DFT results

wurtzite InAs [P63mc] by SCAN0 => theoretical band gap E_g 1.31 eV [observed: InAs (wurtzite, P63mc): band gap 0.48 eV (nanostructure, 10 K, polarized photocurrent spectroscopy)]
BaTa2O6 [P-31m], +1.6% biaxial strain in the (0001) plane by DFT-LDA => theoretical band gap E_g 3.99 eV [observed: unstrained BaTa2O6 (orthorhombic): band gap 4.1 eV]
GeIn2Te4 [R-3m] by DFT-LDA => theoretical band gap E_g 0.00 eV
ZnSr2O2ClBr [I4mm] by PBEsol+D3 => theoretical band gap E_g 2.03 eV
VAgF6 [C2/m] by GGA-PBEsol => theoretical band gap E_g 1.06 eV
Zn2SnMg2Te5 [Imm2] by DSH => theoretical band gap E_g 1.67 eV
stannite-type ZnCu2GeS4, +0.8% uniaxial strain along [001] by HSE => theoretical band gap E_g 1.70 eV [observed: unstrained ZnCu2GeS4 (stannite, I-42m): band gap 2.25 eV (300 K, direct)]
Ti4C3N [P4/mmm] by HSE12 => theoretical band gap E_g 0.00 eV
Hg2Cd2Se3Te [Pm] by HSE => theoretical band gap E_g 0.21 eV
NiYB2 [Amm2] by DFT-LDA => theoretical band gap E_g 0.00 eV
Sn2Cd2SeTe3 [Pm] by MS0 => theoretical band gap E_g 0.56 eV
Sc2HgSe2Te2 [C2], -1.5% biaxial strain in the (001) plane by HSE => theoretical band gap E_g 1.71 eV
AuRaSeF [P4/nmm], -1.5% biaxial strain in the (110) plane, other dimensions held by B1WC => theoretical band gap E_g 1.16 eV
SnSrCl6 [Fm-3m] by GLLB-SC => theoretical band gap E_g 4.55 eV
SrCO3 [R3m] by DFT-LDA => theoretical band gap E_g 4.18 eV
Al2Sc2GaN5 [C2] by HSE => theoretical band gap E_g 4.00 eV